First-principles data

Crystal & Symmetry & System & Theory & Result & measured \\
\hline
TaAl3 & P4/mmm & - & PET-OMAD-S (machine-learned potential) & G$_{Hill}$ 35.38 GPa; isotropic Young's modulus in the Voigt–Reuss–Hill (VRH) scheme 95.60 GPa; ν (Hill average) 0.351; polycrystalline longitudinal elastic wave velocity v$_l$ 4.811 km s⁻¹; polycrystalline transverse sound velocity 2.305 km s⁻¹; elastic Debye temperature θ$_D$ 304.2 K & - \\
B3N2P & I-4m2 & -1% biaxial strain in the (100) plane & PBEsol & G$_{Hill}$ 260.7 GPa; isotropic Young's modulus in the Voigt–Reuss–Hill (VRH) scheme 602.5 GPa; energy difference ΔE with respect to the unstrained lattice 3.438 meV per atom; average in-plane normal stress (+ tensile, − compressive) -7.288 GPa; ν (Hill average) 0.156 & - \\
B2 ScRh & Pm-3m & - & PET-OMAD-S (machine-learned potential) & G$_{Hill}$ 50.32 GPa; isotropic Young's modulus in the Voigt–Reuss–Hill (VRH) scheme 134.7 GPa; elastic stiffness constant C$_{11}$ 193.7 GPa; elastic stiffness constant C$_{12}$ 112.2 GPa; elastic stiffness constant C$_{44}$ 57.92 GPa; ν (Hill average) 0.339 & - \\
cubic BaSnO3 & Pm-3m & at 20 GPa & PET-OMAD-S (machine-learned potential) & G$_{Hill}$ 127.2 GPa; isotropic Young's modulus in the Voigt–Reuss–Hill (VRH) scheme 324.6 GPa; elastic stiffness constant C$_{11}$ 440.4 GPa; elastic stiffness constant C$_{12}$ 142.7 GPa; elastic stiffness constant C$_{44}$ 114.5 GPa; ν (Hill average) 0.276 & BaSnO3 (Pm-3m) at ambient pressure: Poisson's ratio = 0.221 (polycrystal, 95% dense, ultrasonic pulse-echo); BaSnO3 (cubic, Pm-3m) at ambient pressure: shear modulus = 99.9 GPa (ceramic, 298 K, about 95% dense), Young's modulus = 244 GPa (ceramic, 298 K, about 95% dense) \\